Simulation summary

crystal	symmetry	case	functional	result	experiment
Li2TaNbO6	R3, No. 146	neutral V_O defect (site 1 of 2), cell size N_atoms = 40	PBE0@PBE	computed maximum gap around the Fermi energy 4.101 eV; computed ε(lowest unoccupied) − ε(highest occupied) 1.753 eV	-
Bi2Sb2Se5S	-	2D form	PBE	mixing energy relative to isostructural BiSbS3 and BiSbSe3 sheets -0.25 meV per atom	-
ZrSiS	P4/nmm, No. 129	(100)-oriented surface, d_slab = 16.0 Å	HSE06	computed bandgap 0.00 eV	bulk ZrSiS (tetragonal layered, P4/nmm): band gap = 0 eV (metallic, no gap)
YPd2Sb2	P4/nmm	(100) surface, 8.9 Å film	PBEsol	work function Φ 4.14 eV	-